WC predicts that Pt2AuAg (space group C2/m, monoclinic) (remark: doubtful) has an average Fermi velocity of 6.426 10⁵ m/s.
PW91 gives the TiRu2Cu (110) surface (space group P4/mmm, tetragonal) (t_film = 4.3 Å) a N(E) within ~0.2 eV of EF of 0.960 states/eV per atom.
CHGNet 0.3.0 (machine-learned potential) predicts that zinc telluride has an average volume per atom of 29.7 Å³/atom. Measurements on ZnTe (F-43m) find a volume of 28.08 Å³/atom (diffraction).
GGA-PBEsol predicts that the (110) surface of gupeiite (triiron silicide) (t_film = 3.9 Å) has a total magnetic moment per atom of 1.61 μ_B/atom.
r²SCAN predicts that NbW3Se7S (space group Pm) has a N(E) within ~0.4 eV of EF of 0.352 states/eV per atom.
PET-OMat-S (machine-learned potential) predicts that In substituting for Sn (next to 1 Ge and 3 Si) in Sn2GeSi (space group R3m) (1 in 14) has a substitution energy of 0.29 eV.
GGA-PBE gives the copper indium oxide (11-20) surface (space group R3m, rhombohedral) (t_film = 3.5 Å) an E_surf of 0.50 J m⁻².
GGA-PBE gives the (10-10) surface of PdNiSi (space group P-62m) (15.9 Å film) an average nearest-neighbor distance ⟨dNN⟩ of 2.360 angstrom, an extent of the slab's atomic coordinates along the surface normal of 14.61 angstrom and a shortest interatomic distance of 2.280 angstrom.
r2SCAN+D3(BJ)-ATM predicts that the InAlSbAs (11-20) surface (space group P3m1, trigonal) (t_film = 15.3 Å) has an E_surf of 0.63 J m⁻².
GGA-PBE predicts that the quartz-type germania (0001) surface (t_film = 11.4 Å) has an electron affinity χ of 4.97 eV.
PW91 gives a neutral sulfur-on-tantalum antisite defect in a sheet of ZrTaS4 (36-atom host supercell, chemical potentials taken from the elemental phases) (remark: doubtful: it includes the strain energy of another functional's geometry) a ΔEf of 4.87 eV.
PET-OMAD-S (machine-learned potential) gives Pd2GeSi (space group Pmc21) an average volume per atom of 15.2 Å³/atom.
DFT-LDA gives an atomically thin sheet of TiCrCl6 (space group C2, monoclinic) (2-layer) a calculated Eg of 0.00 eV.
GGA-PBE predicts that the neutral antimony vacancy (site 2 of 2) in BaSrSb4O12 (space group P2/m, monoclinic) (supercell of 36 atoms) has an average displacement of first-nearest-neighbor atoms away from the defect site of 0.147 angstrom and a maximum displacement of a host atom from its unrelaxed position of 0.554 angstrom.
MACE-MPA-0 (machine-learned potential) gives the neutral silver vacancy in KMo2AgC2 (space group P-6m2, hexagonal) (24-atom host supercell, chemical potentials taken from the elemental phases) a ΔEf of 0.78 eV.
MACE-MPA-0 (machine-learned potential) gives a copper dopant on a zinc site in Mg5ZnO6 (space group P2/m, monoclinic) (substitution level 1/4) a substitution energy of 1.85 eV.
r²SCAN gives a nitrogen dopant on an oxygen site (site 1 of 2) in HfZrSi2O8 (space group I-4, tetragonal) (substitution level 1/16) (remark: doubtful: it includes the strain energy of another functional's geometry) a substitution energy of 5.02 eV.
rev-vdW-DF2 gives the (10-10) surface of wurtzite InN (space group P63mc) (12.4 Å film) an electron affinity χ of 5.21 eV. As measured, InN (P63mc) has an electron affinity of 5.8 eV (approximate value).
GGA-PBE predicts that a neutral Si-on-Zn antisite in Co3ZnSi5 (space group P3m1) (36-atom cell) has an average displacement of first-nearest-neighbor atoms away from the defect site of -0.044 angstrom and a maximum displacement of a host atom from its unrelaxed position of 0.114 angstrom.
GGA-PBEsol predicts that TiPdPt2Si3Ge (space group Pm, monoclinic) has a N(E) within ~0.4 eV of EF of 0.491 states/eV per atom.
GGA-PBE predicts that CoAgAs4 (space group R-3m, rhombohedral) has a N(E) within ~0.2 eV of EF of 0.448 states/eV per atom.
PW91 predicts that the TaNbC2 (11-20) surface (space group P-6m2, hexagonal) (t_film = 6.2 Å) has a work function Φ of 4.17 eV.
PET-MAD-S 1.6 (machine-learned potential) gives the vacancy-ordered double perovskite cesium hexachlorotellurate (111) surface (space group Fm-3m, cubic) (t_film = 6.2 Å) an E_surf of 0.09 J m⁻².
rev-vdW-DF2 gives a sheet of WMoS3Se (space group Cm) (1 layer) a directionally averaged hole effective mass (harmonic mean) of 0.530 mₑ.